DFT results

## cubic VO
RPBE results
remark: not the ground state; doubtful
cell volume per atom: 10 A^3/atom
experiment: volume 8.74 Å³/atom (diffraction)

## InS (No. 140)
PBE results
formation energy per atom: -0.5 eV atom⁻¹
experiment: InS (Pnnm): formation enthalpy -133.9 kJ/mol (298 K)

## PtNi3Si4 (No. 146), under biaxial strain of -4.5% in the (0001) plane
PBE results
near-Fermi-level density of states (DOS, window half-width ≈ 0.2 eV): 0.440 states/eV per atom
E(ε) − E(0): 30.73 meV per atom
mean in-plane stress σ_∥ (positive = tensile): -7.930 GPa

## K4CdAsP (No. 160)
PET-OMat-S+D3(BJ) (machine-learned potential) results
lowest optical phonon frequency at Γ (imaginary shown as negative): 41.44 1/cm

## SnSi13 (No. 146)
PBEsol results
computed VBM–CBM gap: 0.5 eV

## HgZnO2 (P3m1), on the lattice of CdZnO2
RPBE+U results
computed VBM–CBM gap: 0.0 eV

## CoNi3Si8 (No. 47), +3.6% uniaxial strain parallel to [001]
r2SCAN results
remark: doubtful: the k-mesh, or the interpolation on it, may be too coarse
near-Fermi-level density of states (DOS, window half-width ≈ 0.4 eV): 0.172 states/eV per atom

## Ti2S3Te (No. 156), (0001) biaxial strain, ε_∥ = +2%, ε_⊥ = 0
PBE+D3(BJ) results
average nearest-neighbor distance ⟨d_NN⟩: 2.498 Å
shortest S nearest-neighbour distance: 2.382 Å
longest S bond length in the first coordination shell: 2.475 Å

## Ge3ZrTi2O9 (No. 123)
r2SCAN results
hole effective mass m_h* harmonically averaged over directions: 1.558 m_0

## GeSi3 (No. 115), under biaxial strain of -1.5% in the (100) plane
PBE results
remark: without LO-TO splitting
highest Γ-point phonon frequency: 495 1/cm
experiment: Si0.75Ge0.25 (diamond-type random alloy, Fd-3m): highest zone-centre phonon 502 cm⁻¹ (film, 300 K, Raman scattering)

## LaBi3 (Pm-3m)
PBEsol results
near-Fermi-level density of states (DOS, window half-width ≈ 0.2 eV): 0.562 states/eV per atom

## Pb2SnSeTe2 (No. 8)
r2SCAN results
computed smallest valence-to-conduction band gap at the same k-point: 0.652 eV